Calculated properties

Task: estimate the GGA-PBEsol result for Mg2SnPCl3 (space group P4/mmm).
Answer: computed band gap 0.00 eV

Q: What does GGA-PBEsol give for LiNiO2 (space group P4/mmm) (-0.75% biaxial strain in the (110) plane)?
A: The computed band gap is 0.00 eV.
Measurements on unstrained LiNiO2 (R-3m) find a band gap of 0.4 eV (powder).